Calculated properties

W$_{6}$Mo (R$\bar{3}$); DFT-r2SCAN; net magnetization 0.00 μB/atom
Ba$_{5}$SiI$_{4}$(0 0 1) (I4/m); DFT-r2SCAN; work function Φ 1.72 eV
BaBiO(BO$_{3}$) (Pnma), (1 0 1) surface plane; DFT-r2SCAN; γ$_{surf}$ 0.30 J/m^2
SrV$_{2}$O$_{5}$ (Pmmn); Meep, on r²SCAN with the gap of HSE06; wire-grid PER at 248 nm 4.2 dB; optical transmission through the wire-grid polarizer (WGP) at 248 nm 79 %
AgIn$_{3}$P$_{2}$Te$_{2}$ (P$\bar{4}$m2), temperature: 300; Boltzmann equation in PET-MAD, on a structure that the potential relaxed and DFT didn't; mean phonon thermal conductivity κ$_{ph}$ at 300 K from the Peierls-Boltzmann equation with a learned interatomic potential 2.34 W m⁻¹ K⁻¹; maximum directional lattice thermal conductivity κ$_{lat}$ at T = 300 K (BTE with MLIP force constants) 2.81 W m⁻¹ K⁻¹; lowest principal lattice thermal conductivity (LTC) at 300 K from a phonon BTE calculation with a machine learning potential (MLP) 1.40 W m⁻¹ K⁻¹; max/min LTC anisotropy at 300 K (MLIP-BTE) 2.01; orientation-averaged phonon thermal conductivity at 300 K excluding phonon-isotope scattering (BTE with MLIP force constants) 2.35 W m⁻¹ K⁻¹; mean relative phonon linewidth at 300 K (BTE, machine-learning potential) 2.45 %
Ca2PtGe3 (P6/mmm); DFT-r2SCAN; volume 21.8 Å3/atom [measured: volume 21.75 Å³/atom (diffraction)]
ScTi$_{2}$N$_{3}$ (I4/mmm); DFT-PBEsol; line resistivity at 8 nm linewidth and 300 K (square cross-section) 29.9 μΩ·cm
BaMg$_{2}$O$_{3}$ (Cmc2$_{1}$); DFT-r2SCAN; r2SCAN electronic dielectric constant 3.29
BaSnS$_{2}$ (P2$_{1}$/c); DFT-r2SCAN; volume 29.7 Å3/atom [measured: volume 28.57 Å³/atom (diffraction)]
Sc$_{2}$O$_{2}$Se(01$\bar{1}$2) (P$\bar{3}$m1); DFT-r2SCAN; γ$_{surf}$ 0.81 J/m^2
Cu$_{2}$HgSiSe$_{3}$S (Cm), temperature: 300, mass of: Se, mass: 127.6; Boltzmann equation in r²SCAN+rVV10, with Se's mass set to 127.6; coherence fraction κ$_{C}$/(κ$_{P}$ + κ$_{C}$) at 300 K from r2SCAN BTE calculations with one element's mass modified 7.47 %; relative weight of four-phonon processes in the scattering of heat-conducting phonons at 300 K after changing the mass of one atomic species (r2SCAN Boltzmann transport) 24.7 %; κ-weighted median phonon MFP at 300 K with mass substitution on one element (Boltzmann transport, r2SCAN meta-GGA) 34.4 nm; r2SCAN phonon thermal conductivity in the a direction at 300 K from Boltzmann transport theory with one element's mass artificially altered 1.49 W m⁻¹ K⁻¹; b-direction κ$_{ph}$ at 300 K from the Peierls–Boltzmann equation at the r²SCAN level, with one element assigned a different atomic mass 1.43 W m⁻¹ K⁻¹; c-axis lattice thermal conductivity at 300 K from the Boltzmann transport equation in r2SCAN with the atomic mass of one element altered 1.26 W m⁻¹ K⁻¹
Sr$_{4}$ZrO$_{6}$ (R$\bar{3}$c); DFT-r2SCAN; calculated E$_{gap}$ 4.14 eV
Rb$_{2}$TiSi$_{3}$O$_{9}$ (P6$_{3}$/m), temperature: 300; DFT-HSE06; HSE06 BTE lattice thermal conductivity κ$_{L}$ in the best-conducting direction at 300 K 3.25 W m⁻¹ K⁻¹; directionally averaged lattice thermal conductivity κ$_{L}$ of the isotopically pure crystal at 300 K from the HSE06 phonon BTE 2.60 W m⁻¹ K⁻¹; relative weight of the four-phonon channel in the scattering of phonons that carry heat, from HSE06-based Boltzmann transport at 300 K 12.5 %; MFP below which phonons contribute 50% of κ$_{lat}$ at 300 K (HSE06, BTE) 4.2 nm; 300 K lattice thermal conductivity (LTC) along a from the Peierls–Boltzmann equation using HSE06 2.23 W m⁻¹ K⁻¹; BTE-calculated LTC along the b axis at 300 K using HSE06 2.23 W m⁻¹ K⁻¹
Bi$_{6}$O$_{8}$S(0001) (R$\bar{3}$); DFT-r2SCAN; ionization potential (IP) 5.50 eV
Sc$_{7}$Ni$_{2}$Te$_{2}$ (Imm2); r²SCAN+rVV10; bulk modulus K 80 GPa
Li5InSn (R3m); r²SCAN+rVV10; net magnetization 0.00 μB/atom
LaMnSbO$_{6}$ (P312); r²SCAN+U; max. atomic moment 2.63 Bohr magnetons; magnetization 0.00 T; ferromagnetic stabilization energy relative to the lowest competing magnetic order -2 meV per magnetic atom
La$_{2}$MgZrO$_{6}$ (P2$_{1}$/c); r²SCAN+rVV10; elastic shear modulus 79 GPa; elastic modulus 203 GPa
ScGeO (P4/nmm); phonons alone in r²SCAN, at 300 K; electron λ$_{mfp}$ (300 K, r2SCAN, any SOC correction applied) 11.1 nm; ρ$_{ph}$(300 K) 12.82 μΩ·cm
chalcopyrite silver aluminium selenide, temperature: 300; Boltzmann equation in the hybrid HSE06; orientationally averaged κ$_{ph}$ at T = 300 K from the BTE with HSE06 force constants 1.14 W m⁻¹ K⁻¹; lowest directional lattice thermal conductivity at 300 K from the Boltzmann transport equation with HSE06 1.02 W m⁻¹ K⁻¹; lattice thermal conductivity anisotropy ratio κ$_{max}$/κ$_{min}$ at 300 K (BTE, HSE06) 1.17; average phonon broadening relative to mode frequency at 300 K from the BTE with the HSE06 hybrid functional 3.94 %; off-diagonal fraction κ$_{OD}$/κ$_{L}$ at 300 K from phonon Boltzmann transport at the HSE06 level 10.30 %
GdSn (Cmcm); DFT-r2SCAN; max. atomic moment 7.23 Bohr magnetons; magnetization 0.00 T; magnitude of the spin polarisation P at the Fermi energy 0.00 %; ferromagnetic stabilization energy relative to the lowest competing magnetic order -29 meV per magnetic atom
A15 trichromium silicide; DFT-r2SCAN; max. atomic moment 1.01 Bohr magnetons; magnetization 0.00 T; magnitude of the spin polarisation P at the Fermi energy 0.00 %; ferromagnetic stabilization energy relative to the lowest competing magnetic order -8 meV per magnetic atom
KZnScTe$_{3}$ (Cmcm); Boltzmann equation in r²SCAN; coherence fraction κ$_{C}$/(κ$_{P}$ + κ$_{C}$) at 300 K from r2SCAN BTE calculations 9.37 %; ratio of largest to smallest principal lattice thermal conductivity at 300 K from the phonon Boltzmann equation at the r²SCAN level 5.43; lowest principal lattice thermal conductivity at 300 K from the phonon Boltzmann equation with r2SCAN force constants 0.41 W m⁻¹ K⁻¹; average frequency-normalised phonon linewidth at 300 K (Boltzmann transport, r2SCAN) 3.38 %; average κ$_{L}$ (r2SCAN, 300 K) 1.31 W m⁻¹ K⁻¹
K$_{2}$Au$_{3}$ (Immm); DFT-r2SCAN; bulk modulus K 40 GPa